Compound & Symmetry & Case & lab value & Method & Remark & Result \\
\hline
YLiSe2 & P4/mmm, no. 123 & lattice parameters set to LiYS2 values & - & DFT-HSE06 & - & theoretical minimum direct band gap 0.713 eV \\
NbLiO3 & P4mm, no. 99 & - & NbLiO3 (trigonal, R3c): band gap 4.0 eV & DFT (LDA) & - & theoretical electronic band gap 1.89 eV \\
ZnNiAs & P4/nmm, no. 129 & - & - & DFT-HSE06 & - & E_f -0.30 eV per atom \\
NiPtGe2Si2 & R-3m, no. 166 & - & - & vdW-DF-C09 & - & D(E) averaged from about 0.2 eV below to about 0.2 eV above EF 0.340 states/eV per atom \\
AlRuZr4N2 & P-6m2, no. 187 & - & - & DFT-PBEsol & without LO-TO splitting & highest-frequency Γ mode without LO–TO splitting 512 1/cm \\
IrTaSi & F-43m, no. 216 & -1.5% (001) biaxial strain & - & DFT-HSE06 & - & theoretical electronic band gap 1.14 eV \\
TiCu2STe2 & C2/m, no. 12 & - & - & HISS+SOC & - & theoretical minimum direct band gap 0.938 eV \\
AlYLaZn & F-43m, no. 216 & - & - & PET-MAD-S 1.6 (machine-learned potential) & - & volume 25.3 Å³ per atom \\
Sn2Hf & I4/mcm, no. 140 & - & - & DFT (LDA) & - & D(E) averaged from about 0.2 eV below to about 0.2 eV above EF 0.526 states/eV per atom \\
MnRh2Al3 & P4/mmm & +1% biaxial strain in the (110) plane & - & DFT-r2SCAN & - & unit-cell parameter a 2.930 Å; c-axis length 9.467 Å; calculated density 6.985 g cm⁻³; mean NN distance 2.578 Å; minimum first-shell coordination distance d_min of Mn 2.639 Å; distance from Mn to its farthest first-shell neighbor 2.666 Å \\
ZrSn3S7Te & P3m1, no. 156 & - & - & PET-OMat-S (machine-learned potential) & doubtful: it includes the strain energy of another functional's geometry & E_f -0.58 eV per atom \\
Ag5Sc & P-62m, no. 189 & - & - & PET-OMAD-S (machine-learned potential) & - & stiffness matrix element C44 28.70 GPa; Voigt-Reuss-Hill Poisson ratio ν_VRH 0.357; polycrystalline longitudinal sound velocity 4.052 km/s; transverse sound velocity vt of the polycrystalline aggregate 1.911 km/s; Debye temperature (elastic) 247.9 K \\
Ni3Pt6CoFe2 & C2/m, no. 12 & - & - & EAM (force field) & - & bulk modulus B 216 GPa \\
Cs2BaCl4 & I4/mmm & - & - & DFT-r2SCAN & - & E_f -2.48 eV per atom \\
SrGe2Se3 & P-3m1, no. 164 & - & - & DFT-PBEsol & - & average electron effective mass 0.18 m₀ \\
Li5PSe & P4/mmm, no. 123 & - & - & DFT-r2SCAN & - & E_f -1.01 eV per atom \\
Ru3NbB & Pm-3m, no. 221 & - & - & DFT-r2SCAN & - & calculated density 10.19 g cm⁻³; mean NN distance 2.192 Å; unit-cell parameter a 4.048 Å; mean distance d_avg of the 12 nearest atoms from the Nb site 2.862 Å \\
BiScO2S & P4mm & - & - & BEEF-vdW & - & average electron effective mass 0.32 m₀ \\
NaBaNb2O6 & P4/mmm & - & - & BEEF-vdW & - & E_f -2.75 eV per atom \\
BP & P-6m2 & -3% uniaxial strain along [1-100] & unstrained BP (zinc blende, F-43m): highest zone-centre phonon 794 cm⁻¹ (300 K, Raman scattering) & r2SCAN+rVV10 & without LO-TO splitting & highest-frequency Γ mode without LO–TO splitting 1036 1/cm \\
CuCo2Nb & Fm-3m, no. 225 & +1.5% (001) biaxial strain & - & mBEEF & - & D(E) averaged from about 0.2 eV below to about 0.2 eV above EF 0.341 states/eV per atom; Fermi-surface average of vF 3.225 10⁵ m/s; energy difference ΔE with respect to the unstrained lattice 2.718 meV atom⁻¹; direction-averaged in-plane stress σip (positive for tension) 2.724 GPa \\
Co2MnLu2 & Immm, no. 71 & - & - & DFT-PBEsol & - & magnetic moment 0.51 Bohr magnetons per atom \\
HfMgN2 & I41/amd, no. 141 & - & - & r2SCAN+rVV10 & doubtful: it includes the strain energy of another functional's geometry & E_f -1.83 eV per atom \\
GaTlCs2Se6 & Cm, no. 8 & - & - & DFT-HSE06 & - & theoretical minimum direct band gap 0.785 eV; mh* (harmonic average over directions) 0.984 m₀ \\